formula	space group	system	experiment	theory	remark	result
fluorite TiO2	Fm-3m	-	TiO2 (P42/mnm): volume = 10.38 Å³/atom (diffraction)	PBEsol	-	volume 9.1 Å^3/atom
Ga2Se3	P6122	pressure: 3 GPa	-	PBEsol	-	relative volume change -7.317 %
ordered AlP0.5Sb0.5	P-4m2	-	-	LDA	without LO-TO splitting	highest optical phonon frequency at Γ 391 1/cm
LiYMn3O8	P3m1	-	-	r2SCAN	-	net spin moment 0.69 μB/atom
ordered Ge0.5Si0.5O2	P21	+1.6% uniaxial deformation along [001]	-	PET-MAD-S 1.6 (machine-learned potential)	-	volume 14.7 Å^3/atom
YSb2BN4	Cm	at 6 GPa	-	r2SCAN+rVV10	-	volume 13.1 Å^3/atom
TiRh2CuAl8	Cmmm	+3% uniaxial strain along [001]	-	PET-OMAD-S (machine-learned potential)	-	volume 17.6 Å^3/atom
B3Al3N5P	P3m1	-	-	PBE	-	volume 9.4 Å^3/atom
Ge2N2O	Cmc21	-	-	PBE0	-	calculated band gap Eg 4.86 eV
ordered MoS1.25Se0.75	Cm	biaxially strained by -3.6% in the (100) plane	-	vdW-DF2	doubtful	effective mass of electrons 0.69 m0
Ag2ZnSnS4	Pmn21	-	-	r2SCAN	-	G_VRH 17.66 GPa; E_VRH 48.27 GPa; VRH Poisson's ratio 0.367; polycrystalline longitudinal sound velocity 4.194 km s⁻¹; transverse wave speed cT in a polycrystalline solid 1.923 km s⁻¹
GeHfO4	P321	-	GeHfO4 (I41/a): volume = 10.34 Å³/atom (diffraction)	r2SCAN	-	volume 21.3 Å^3/atom
thortveitite (Sc2Si2O7)	-	-	density = 3.39 g/cm³, a = 6.503, b = 8.498, c = 4.682 Å (structure refinement, on the paper's own axes)	PBEsol	-	ρ_calc 3.402 g/cm³; mean nearest-neighbor separation 1.713 Å; unit-cell parameter a 6.479 Å; unit-cell edge length b 8.489 Å; c-axis lattice parameter 4.695 Å; conventional unit cell angle β 102.7 deg
Cd3SSeTe	Cm	-	-	Stillinger-Weber (force field)	-	volume 28.6 Å^3/atom
PtCoO2	R-3m	+2% uniaxial strain along [0001]	-	PBEsol	-	volume 10.2 Å^3/atom
Mg4SnSe4Te	R3m	-	-	rev-vdW-DF2	-	formation energy -1.03 eV/atom